Simulation summary

Crystal  Symmetry  System  Functional  Volume [Å³/atom]  experiment
Cu2InSn  #187  3/3 superlattice  PBEsol  18.2  -
HfSe4V  #164  2/2 superlattice  r2SCAN+D3(BJ)  22.6  -
Au2AgIn  Pmmn  -  PET-OMAD-S (machine-learned potential)  17.8  -
CoIr2Mo  #123  -  HSE06  13.3  -
Pt3Ta2Zn3  #26  2/2 superlattice  PBEsol  15.2  -
Heusler Co2GaMn  #225  -  PET-OMat-S (machine-learned potential)  11.5  -
CoPd2InSb  P-6m2  -  PBEsol  17.0  -
Li4ReS6W  #148  1/1 superlattice  PET-OMat-S (machine-learned potential)  15.1  -
Ge3Mo2Si  #38  -  r2SCAN-L  14.8  -
AsGePSnZn  #1  -  r²SCAN  22.0  -
CaGa8La2Mg  #115  1/1 superlattice  r2SCAN+SOC  20.9  -
AlTi3  #194  -  SevenNet-0 (machine-learned potential)  16.6  volume 16.72 Å³/atom (300 K, diffraction)
AgCuPd3Sb  #47  1/1 superlattice  r²SCAN  15.8  -
LiNi3  #221  -  MACE-MPA-0 (machine-learned potential)  11.0  -
Au2Li2Ni  #59  2/2 superlattice  PBEsol  14.1  -
MoCoRhGa  P4/mmm  2 + 2 superlattice  PBEsol  13.1  -
AlCoGe  #129  -  SOGGA11  14.8  -
Al2GaTi2W  #12  -  PET-OMat-S (machine-learned potential)  16.3  -
InSc3Se6  #146  -  PBEsol  24.1  -
WMoRuRh  P4/mmm  4 + 4 superlattice  r²SCAN  14.7  -
HfTiRhAu3  P4mm  1 + 1 superlattice  rMS-RPBEl  16.8  -
tetragonal Pt2Si  -  -  WC  15.5  volume 15.49 Å³/atom (diffraction)
Al2Co2FeHfIr2  #115  -  HSE06  13.9  -
Ag2HgPd4Zn  #51  2/2 superlattice  HSE12s  16.2  -